First-principles data

## SrNiO2 (space group C2/c)
r²SCAN results
volume: 14.7 Å³/atom
measured: SrNiO2 (Cmcm): volume = 14.34 Å³/atom (diffraction)

## F₆MgSn (101̄0) (space group P3̄1c), against: Si
r2SCAN+rVV10 results
remark: about 1.3 eV more on a face of like energy
ionization energy (IE) calculated with a semilocal XC functional: 10.47 eV
semilocal EA: 4.28 eV

## BP (space group P63mc)
r²SCAN results
volume: 11.7 Å³/atom
measured: BP (F-43m): volume = 11.77 Å³/atom (diffraction)

## GaO (space group R3̄m)
r²SCAN results
r2SCAN electronic dielectric constant: 5.01